DFT-r2SCAN run on B2 iron monoaluminide finished: density of states within about 0.4 eV of the Fermi level = 1.030 states/eV per atom, spin polarisation near the Fermi level = -79.49 %, largest spin moment on one atom = 0.857 μB [experiment: ordered moment = 0 μB (for Fe)]
DFT-PBEsol run on NiPtAu8 in P4/m, #83 (remark: doubtful: the average over energy may be far from the value at the Fermi level itself, and can even change the other way) finished: density of states within about 0.4 eV of the Fermi level = 0.588 states/eV per atom
OFR2 run on In7Sn2 in P-31m, #162 finished: density of states within about 0.4 eV of the Fermi level = 0.444 states/eV per atom
DFT-r2SCAN run on MnNiO2 in Cmmm (remark: doubtful) finished: density of states within about 0.4 eV of the Fermi level = 0.421 states/eV per atom, spin polarisation near the Fermi level = 24.80 %, highest zone-centre vibration of the computed cell = 514.9 cm⁻¹, largest spin moment on one atom = 4.310 μB
DFT-PBEsol run on ordered Zr2As0.25P0.75 in I4mm, #107 finished: density of states within about 0.4 eV of the Fermi level = 0.587 states/eV per atom, shear modulus (Hill average) = 64.76 GPa, Young's modulus (Hill average) = 168.8 GPa, highest zone-centre vibration of the computed cell = 329.0 cm⁻¹, energy of mixing from Zr2As and Zr2P in the P4/nmm structure = 3.930 meV/atom, Poisson's ratio (Hill average) = 0.303
DFT-PBEsol run on La3Y2LuSe3S3 in Cm finished: density of states within about 0.4 eV of the Fermi level = 0.461 states/eV per atom, shear modulus (Hill average) = 41.99 GPa, Young's modulus (Hill average) = 108.6 GPa, highest zone-centre vibration of the computed cell = 299.1 cm⁻¹, energy of mixing from LaYSeS and LaLuSeS in the R3m structure = 1.209 meV/atom, Poisson's ratio (Hill average) = 0.293
DFT-PBEsol run on ordered Ge0.5Si5.5C in R3m, #160, uniaxial [0001] strain of -0.8% finished: density of states within about 0.4 eV of the Fermi level = 0.124 states/eV per atom, energy relative to the unstrained cell = 0.759 meV/atom, uniaxial stress, positive in tension = -1.751 GPa
HSEsol run on LaZnGe in P-6m2, #187 finished: density of states within about 0.4 eV of the Fermi level = 0.496 states/eV per atom, highest zone-centre vibration of the computed cell = 247.1 cm⁻¹
WC run on NiAs-type aluminium phosphide in P63/mmc, #194 finished: density of states within about 0.4 eV of the Fermi level = 0.196 states/eV per atom
OFR2 run on ZrSc3Fe2Pd2 in I4mm, #107 finished: density of states within about 0.4 eV of the Fermi level = 0.513 states/eV per atom
DFT-HSE06 run on ZrScV10 in C2/m finished: density of states within about 0.4 eV of the Fermi level = 1.072 states/eV per atom
DFT-r2SCAN run on Cd3Zn3O2Te4 in Cm finished: density of states within about 0.4 eV of the Fermi level = 0.153 states/eV per atom
DFT-r2SCAN run on MgCd2Sc6In3 in C2/m, #12 finished: density of states within about 0.4 eV of the Fermi level = 0.728 states/eV per atom, highest zone-centre vibration of the computed cell = 292.4 cm⁻¹
HISS+SOC run on NbPt3S8 in P-3m1, #164, in the unit cell of NbSn3S8 finished: density of states within about 0.4 eV of the Fermi level = 0.266 states/eV per atom
DFT (LDA) run on YZr2Pt3 in P4/mmm finished: density of states within about 0.4 eV of the Fermi level = 0.859 states/eV per atom
DFT-r2SCAN run on Ta2AgBr12 in P-1, #2 finished: density of states within about 0.4 eV of the Fermi level = 0.288 states/eV per atom
DFT-HSE06 run on Ge4Sn2SiC in Pm, #6 finished: density of states within about 0.4 eV of the Fermi level = 0.142 states/eV per atom, energy of mixing from Ge4Si3C and Ge4Sn3C in the Pm structure = 90.99 meV/atom
HSEsol run on SnGe8Pb3 in Pmm2, #25 finished: density of states within about 0.4 eV of the Fermi level = 0.116 states/eV per atom
DFT-PBEsol run on RhCdAuZn3 in I4/mmm, #139 finished: density of states within about 0.4 eV of the Fermi level = 0.288 states/eV per atom, highest zone-centre vibration of the computed cell = 237.9 cm⁻¹, energy of mixing from RhAu2Zn3 and RhCd2Zn3 in the P4/mmm structure = -21.01 meV/atom
rMS-RPBEl run on Ta2Nb4C3N3 in P3m1, #156 finished: density of states within about 0.4 eV of the Fermi level = 0.381 states/eV per atom
DFT-r2SCAN run on Zr2S in Cmcm finished: density of states within about 0.4 eV of the Fermi level = 0.480 states/eV per atom
SCAN run on Mg4Mn4Sn3Ge in I4mm finished: density of states within about 0.4 eV of the Fermi level = 0.467 states/eV per atom, spin polarisation near the Fermi level = -32.91 %, largest spin moment on one atom = 3.820 μB
DFT-PBEsol run on Sr4Ir2Pt2CN3 in Fmmm, #69 finished: density of states within about 0.4 eV of the Fermi level = 0.301 states/eV per atom, shear modulus (Hill average) = 53.21 GPa, Young's modulus (Hill average) = 137.8 GPa, highest zone-centre vibration of the computed cell = 977.7 cm⁻¹, Poisson's ratio (Hill average) = 0.295, longitudinal speed of sound in a polycrystal = 4.552 km/s
vdW-DF-cx run on Sr3TiAl2O9 in P-3m1, +0.5% biaxial strain in the (0001) plane finished: density of states within about 0.4 eV of the Fermi level = 0.564 states/eV per atom
DFT-HSE06 run on Hf2ZrTi3N6 in C2/m, #12, uniaxial [100] strain of -1.6% finished: density of states within about 0.4 eV of the Fermi level = 0.311 states/eV per atom, energy relative to the unstrained cell = 3.350 meV/atom, uniaxial stress, positive in tension = -6.766 GPa
optPBE-vdW run on In4BiN3 in P-43m finished: density of states within about 0.4 eV of the Fermi level = 0.477 states/eV per atom, energy of mixing from InN and InBi in the F-43m structure = 368.2 meV/atom
DFT-HSE06 run on Ir2AgAuSn8 in I4/mmm, +2.25% shear strain between [001] and [100] finished: density of states within about 0.4 eV of the Fermi level = 0.358 states/eV per atom, energy relative to the unstrained cell = 0.946 meV/atom, shear stress = 0.572 GPa
DFT (LDA) run on W2Ta2S7Se in P3m1 finished: density of states within about 0.4 eV of the Fermi level = 0.345 states/eV per atom
DFT-PBEsol run on CeMnGe in P4/nmm finished: density of states within about 0.4 eV of the Fermi level = 2.088 states/eV per atom, highest zone-centre vibration of the computed cell = 278.6 cm⁻¹
rev-vdW-DF2 run on W3SnSe4Te4 in Pmm2, #25, in the unit cell of W3VSe4Te4 finished: density of states within about 0.4 eV of the Fermi level = 0.381 states/eV per atom
DFT (LDA) run on ordered GeS1.5Te0.5 in Pmn21, #31 finished: density of states within about 0.4 eV of the Fermi level = 0.266 states/eV per atom
DFT (LDA) run on CoCu5 in C2/m finished: density of states within about 0.4 eV of the Fermi level = 0.805 states/eV per atom, spin polarisation near the Fermi level = -52.55 %, largest spin moment on one atom = 1.225 μB